[PET-MAD-S 1.6 (machine-learned potential)] Ba3Sn5 (Cmcm), +3% biaxial strain in the (001) plane: volume = 37.1 A^3/atom [expt.: unstrained Ba3Sn5 (Cmcm): volume = 34.51 Å³/atom (diffraction)]
[HSE06+D3] C₂₀H₁₆Br₂ (P1̄), at 3 GPa: lattice constant a = 3.996 Å, lattice constant b = 7.202 Å, lattice parameter c = 12.14 Å, density = 2.024 g cm⁻³, mean NN distance = 1.176 Å, minimum distance from H to its nearest neighbors = 1.079 Å